Simulation summary

Sr2ZrNbO6 (Pmm2), at 6 GPa
functional: PET-MAD-S 1.6 (machine-learned potential)
volume per atom: 13.3 A^3/atom

FePtNi4 (P3m1, #156), +0.5% biaxial strain parallel to (0001)
functional: EAM (force field)
volume per atom: 11.7 A^3/atom

rutile MgF2 (P42/mnm, #136), -1.6% biaxial strain parallel to (001)
functional: DFT-PBE
volume per atom: 11.0 A^3/atom
experiment: unstrained MgF2 (P42/mnm): volume = 10.73 Å³/atom (diffraction)

GaB5P3As3 (P3m1, #156), +0.5% axial strain in the [0001] direction
functional: PET-OMAD-S (machine-learned potential)
volume per atom: 13.8 A^3/atom

TiSn3O8 (I-42m, #121)
functional: PET-OMAD-S (machine-learned potential)
volume per atom: 11.0 A^3/atom

TaMoS4 (P-6m2, #187)
functional: PBE+D3(BJ)
volume per atom: 18.0 A^3/atom

NbWS2Se2 (Pm, #6), +0.75% axial strain in the [010] direction
functional: GFN1-xTB (tight binding)
volume per atom: 17.5 A^3/atom

Co2PtNiSi4 (Pm, #6), at a pressure of 6 GPa
functional: PET-OMat-S (machine-learned potential)
volume per atom: 12.4 A^3/atom

Zn2SnGeO6 (R3), +1.5% biaxial strain in the (10-10) plane
functional: rigid-ion Morse (force field)
volume per atom: 10.4 A^3/atom

HfZr5O6 (P-6, #174)
functional: PET-OMat-S (machine-learned potential)
volume per atom: 12.8 A^3/atom

HfTa4C5 (Immm), -1% uniaxial strain along [001]
functional: DFT-r2SCAN
volume per atom: 11.3 A^3/atom

SnVGe2 (P-4m2, #115)
functional: vdW-DF-cx
volume per atom: 26.2 A^3/atom